Calculated properties

tetragonal MgSnSe2 (No. 129) by rVV10 => volume per atom 29.4 A^3/atom
MgCu2 (Fd-3m), at 5 GPa by GGA-PBE => volume per atom 13.8 A^3/atom; vs experiment: MgCu2 (Fd-3m) at ambient pressure: volume = 14.42 Å³/atom (diffraction)
YMnCo (Imma), +1% biaxial strain in the (001) plane by GGA-PBEsol => volume per atom 15.3 A^3/atom
orthorhombic Ru2IrNi (No. 25) by GGA-PBE => volume per atom 13.4 A^3/atom
monoclinic Hf4Zr2NbN7 (No. 12) by GGA-PBE => volume per atom 11.7 A^3/atom
bcc Bi by PET-OMat-S (machine-learned potential) => volume per atom 32.5 A^3/atom; vs experiment: Bi (R-3m): volume = 34.99 Å³/atom (4 K, diffraction)
tetragonal FeCo7 (No. 123) by SevenNet-l3i5 (machine-learned potential) => volume per atom 11.0 A^3/atom
monoclinic BaHf2O5 (No. 12) by MACE-MPA-0 (machine-learned potential) => volume per atom 15.3 A^3/atom
Ti4Nb2CN (P-3m1) by PET-OMat-S (machine-learned potential) => volume per atom 14.3 A^3/atom
triclinic Cd3Br4Cl2 (No. 2) by LDA => volume per atom 26.3 A^3/atom
SnSi3O8 (C2/m), +1% biaxial strain in the (010) plane by GGA-PBEsol => volume per atom 9.0 A^3/atom
orthorhombic Pd5In3 (No. 55), -1% biaxial strain in the (010) plane by PET-OMat-S (machine-learned potential) => volume per atom 17.1 A^3/atom; vs experiment: unstrained Pd5In3 (Pbam): volume = 16.35 Å³/atom (diffraction)
Li2TaNbO6 (Pmm2) by GGA-PBEsol => volume per atom 12.2 A^3/atom
monoclinic SnWO5 (No. 6), +2.4% uniaxial strain along [100] by GGA-PBE => volume per atom 14.0 A^3/atom
ferroelectric LiNbO3 (No. 161), -0.5% uniaxial strain along [11-20] by PET-OMAD-S (machine-learned potential) => volume per atom 10.5 A^3/atom; vs experiment: unstrained LiNbO3 (R3c): volume = 10.61 Å³/atom (293 K, diffraction)
monoclinic In5AlP6 (No. 8), -1% uniaxial strain along [001] by GGA-PBEsol => volume per atom 24.4 A^3/atom